Task: estimate the DFT-LDA result for AgGaO2 (P4/mmm).
Answer: V/N 12.0 Å³/atom
Experimentally, AgGaO2 (Pna21) has a volume of 13.59 Å³/atom (293 K, diffraction).

Q: What does GGA-PBEsol give for B2NP (P3m1)?
A: The density is 3.181 g cm⁻³, the average distance from each atom to its closest neighbor is 1.689 Å, the a is 2.876 Å, the unit cell dimension c is 4.853 Å and the average B-site bond length (first coordination sphere) is 1.696 Å.

Task: estimate the PET-MAD-S 1.6 (machine-learned potential) result for AgCu₂AuSn₂ (#107) ((100) plane strained biaxially by +2%).
Answer: V/N 18.6 Å³/atom

Task: estimate the GGA-PBE result for BaCa₂PAs (#99) ((100) plane strained biaxially by +1.6%).
Answer: calculated direct band gap 1.692 eV